Calculated properties

Li₈SiGeO₈ (space group Amm2), uniaxial [010] strain of +0.8% by GLLB-SC -> electron effective mass 0.72 electron masses
Ni₂Pd (space group C2/c), biaxially strained by -1.6% in the (010) plane by PET-OMat-S (machine-learned potential) -> volume 12.2 Å³ per atom
W₂VCN₂ (space group Cm), biaxially strained by +3% in the (010) plane by DFT (r2SCAN) -> density of states within about 0.2 eV of the Fermi level 0.358 states/eV per atom
ordered Ge₀.₂₅Si₀.₇₅ (space group P2₁/m), at 3 GPa by PET-OMat-S (machine-learned potential) -> lowest optical phonon at the zone centre (negative if imaginary) 67.44 cm⁻¹
Ga₅InN₆ (space group Cm), uniaxial [100] strain of +2% by PBE0@PBE -> calculated smallest direct gap 2.973 eV
ordered W₀.₅Mo₀.₅N (space group P6₃/mmc), uniaxial [0001] strain of -0.75% by DFT (PBEsol) -> density of states within about 0.2 eV of the Fermi level 0.350 states/eV per atom, energy relative to the unstrained cell 1.277 meV/atom, uniaxial stress, positive in tension -5.220 GPa
CoAl (space group P213) by WC -> magnetic moment 0.00 μB per atom
InYSc₈N₁₀ (space group P1̄) by DFT (PBE) -> density 4.859 g/cm³, mean distance to the nearest neighbour 2.230 Å, lattice constant a 5.614 Å, lattice constant b 6.467 Å, lattice constant c 7.251 Å, mean distance from the Y site to its 6 nearest neighbours 2.352 Å
AlIn₂N₃ (space group I4̄m2) by PBE0@PBE -> calculated band gap 1.97 eV
In₅N₂P₃ (space group Imm2), uniaxial [100] strain of -1.5% by DFT (PBEsol) -> lattice constant a 3.825 Å, lattice constant b 19.78 Å, lattice constant c 5.474 Å, density 5.573 g/cm³, mean distance to the nearest neighbour 2.308 Å, shortest distance from P to its first shell of neighbours 2.486 Å
Ti₂WTaSi₄ (space group Pmm2), (100) plane strained biaxially by +2%, remaining dimensions unchanged by DFT (PBE) -> density of states within about 0.2 eV of the Fermi level 0.494 states/eV per atom
rock-salt niobium carbide by DFT (PBEsol) -> elastic constant C44 170.8 GPa; vs measured: C44 150 GPa (rock salt, single crystal)
WHfB (space group P3m1) by WC -> formation energy -0.23 eV per atom
ordered Sc₀.₅In₀.₅N (space group Pna2₁) by PET-OMAD-S (machine-learned potential) (remark: without LO-TO splitting) -> highest zone-center phonon 605 cm⁻¹
AlB2As3 (space group P3m1) by SevenNet-l3i5 (machine-learned potential) -> bulk modulus 70 GPa
HgGeN₂ (space group P6̄m2), fixed HgSiN₂ cell by LAK -> calculated band gap 0.00 eV
AlBN2 (space group R3m), +2% biaxial strain in the (0001) plane by DFT (r2SCAN) -> electron effective mass 0.42 electron masses
Cu₂PtAl (space group P2/m) by EAM (force field) (remark: doubtful: it relaxed to a cell whose proportions differ from the given one's by over 8%; without LO-TO splitting) -> highest zone-center phonon 320 cm⁻¹
CsCl-type AlPd, at 20 GPa by MEAM (force field) (remark: without LO-TO splitting) -> highest zone-center phonon 309 cm⁻¹
Ti₃NbO₈ (space group Pmm2), biaxially strained by +3% in the (100) plane by DFT (PBEsol) -> density of states within about 0.4 eV of the Fermi level 0.499 states/eV per atom, energy relative to the unstrained cell 18.47 meV/atom, mean in-plane stress, positive in tension 5.560 GPa
CrVI₆, two-dimensional crystal by hybrid DFT (HSE06) -> magnetic moment 0.62 μB per atom
ordered W₀.₅Mo₀.₅S₂ (space group P6̄m2) by optB88-vdW (remark: without LO-TO splitting) -> highest zone-center phonon 451 cm⁻¹
demicheleite-(Cl) (bismuth sulfochloride), uniaxial [010] strain of +1% by PET-MAD-S 1.6+D3(BJ) (machine-learned potential) -> volume 25.8 Å³ per atom; vs measured: unstrained BiSCl (Pnma): volume 25.33 Å³/atom (diffraction)
ZnPbSe₂, two-dimensional crystal, +3% in-plane biaxial strain by PET-OMat-S+D3(BJ) (machine-learned potential) (remark: without LO-TO splitting) -> highest zone-center phonon 218 cm⁻¹